## CaPS3 (R-3, #148)
RPA@r2SCAN results
formation energy: -1.3 eV/atom

## RbIBr2 (R-3m)
RPA@r2SCAN results
formation energy: -1.2 eV/atom

## CGa4Cl6O (R3m)
MS1 results
remark: doubtful: it includes the strain energy of another functional's geometry
formation energy: -0.8 eV/atom

## PdGe2 (Cmce, #64)
HSE06 results
formation energy: -0.3 eV/atom

## Mg7Bi2 (P-31m)
PET-MAD-S 1.6 (machine-learned potential) results
formation energy: 0.0 eV/atom

## Zr2WCo3AlGe2 (Pm, #6)
PBEsol results
formation energy: -0.4 eV/atom

## Cs3H2F (Cmmm, #65)
SevenNet-0 (machine-learned potential) results
formation energy: -1.0 eV/atom

## CoNi4Cu3 (Cmmm, #65)
PBEsol results
formation energy: 0.1 eV/atom

## La2BiAlO6 (I4/m, #87)
PBEsol results
formation energy: -2.7 eV/atom

## Ga7P3As3Sb (Imm2, #44)
r2SCAN results
formation energy: -0.4 eV/atom

## ZrICl (P1, #1), ordered P1 structure
r2SCAN+D3(BJ)+SOC results
remark: doubtful: it includes the strain energy of another functional's geometry
formation energy: -1.6 eV/atom

## RuCuAl2 (P4/mmm, #123)
LDA results
formation energy: -0.5 eV/atom

## LiCa4TaNb2O12 (I4/mmm, #139)
PBEsol results
formation energy: -2.8 eV/atom

## PbNb2O6 (Pmma, #51)
vdW-DF2 results
remark: doubtful: it includes the strain energy of another functional's geometry
formation energy: -2.7 eV/atom

## LaNiSn2 (Cmcm)
r2SCAN results
formation energy: -0.7 eV/atom

## Y5C (R-3m, #166)
r2SCAN results
formation energy: -0.2 eV/atom

## Ti2Se3 (R-3m, #166)
RPA@r2SCAN results
formation energy: -1.2 eV/atom

## Pb4SSe2Te (Cccm, #66)
PET-MAD-S 1.6 (machine-learned potential) results
formation energy: -0.6 eV/atom

## cotunnite-type SnCl2, Pnma symmetry before optimization
LDA results
formation energy: -1.2 eV/atom
measured: formation enthalpy -325.1 kJ/mol, or -1.123 eV/atom (298 K, tabulated standard enthalpy of formation)

## Lu5BiSe4 (Immm, #71)
PET-OMAD-S (machine-learned potential) results
formation energy: -1.3 eV/atom

## Li2HgSiS2Se2 (Fmm2, #42)
PET-OMat-S+D3(BJ) (machine-learned potential) results
formation energy: -0.8 eV/atom

## La2Ni4InSi3 (P-4m2)
HSE06 results
remark: doubtful: it includes the strain energy of another functional's geometry
formation energy: -0.7 eV/atom

## Y2ScBN4 (I-4m2)
r2SCAN results
formation energy: -1.0 eV/atom

## Rb5RhTeO2 (P4/mmm, #123)
BEEF-vdW results
formation energy: -1.0 eV/atom